Calculated properties

orthorhombic CdO2Sn (space group Imma) | PBE+D3(BJ) | formation energy per atom -1.04 eV per atom
Si2N2O (space group Cmc21), +3% biaxial strain in the (100) plane | PBE+D3 | electron band mass 0.45 m_e
Cs2SeBr6 (space group Fm-3m) | DFT (r2SCAN) | formation energy per atom -1.22 eV per atom
cubic HfSe3Sr (space group Pm-3m) | MACE-MPA-0 (machine-learned potential) | formation energy per atom -1.45 eV per atom
orthorhombic CdMnTe2 (space group Pmmm) | LAK (remark: doubtful) | density of states N(E) averaged over approximately EF ± 0.4 eV 0.128 states/eV per atom
monoclinic Al3N8Sc2Y3 (space group Cm) | DFT-PBE (remark: doubtful: it includes the strain energy of another functional's geometry) | formation energy per atom -1.36 eV per atom
trigonal Al6As2P3Sb (space group P3m1) | PET-OMAD-S (machine-learned potential) | bulk modulus 71 GPa
GaBSb2 (space group P3m1) | PET-OMAD-S (machine-learned potential) | arithmetic mean of the Voigt and Reuss shear moduli 35.35 GPa | E_Hill 90.36 GPa | elastic tensor component C11 112.2 GPa | elastic tensor component C12 42.64 GPa | elastic tensor component C13 33.83 GPa | elastic tensor component C33 172.9 GPa
trigonal AlGeHSr (space group P3m1) | DFT (r2SCAN) | cell length a 4.239 angstrom | lattice constant c 4.992 angstrom | mass per unit volume 4.024 g/cc | ⟨dNN⟩ 2.116 angstrom; vs observed: a = 4.242 Å (295 K, powder X-ray diffraction)
monoclinic AlGa2N4Y (space group Pm) | DFT-PBEsol | cell volume per atom 12.6 Å^3/atom
orthorhombic C2TaZr (space group Pmmm) | PET-OMAD-S (machine-learned potential) | cell volume per atom 12.3 Å^3/atom
CuAu-ordered CuInS2, +2% strain applied along the [100] axis | DFT-PBEsol | strain energy 1.902 meV atom⁻¹ | uniaxial stress (tension positive) 1.574 GPa
tetragonal AgAl2Co (space group P4/mmm), +1% strain applied along the [001] axis | DFT-PBEsol | density of states N(E) averaged over approximately EF ± 0.2 eV 0.354 states/eV per atom | average band velocity magnitude at EF 5.798 10⁵ m/s | spin polarisation of the electronic states near the Fermi level 4.26 % | largest on-site spin moment 0.485 μB
NbSe2, atomically thin sheet, isotropic in-plane strain of +2.4% | GFN1-xTB (tight binding) (remark: without LO-TO splitting) | highest-frequency Γ mode without LO–TO splitting 242 cm-1
orthorhombic BaO3Ti, (001)-plane biaxial strain: -0.8% | DFT-PBEsol | calculated band gap 2.09 eV; vs observed: unstrained BaO3Ti (perovskite, P4mm): band gap = 3.3 eV (approximate)
rhombohedral LiS2Sb (space group R-3m), with the lattice vectors of LiSbSe2 | PBE+D3 (remark: without LO-TO splitting) | highest-frequency Γ mode without LO–TO splitting 258 cm-1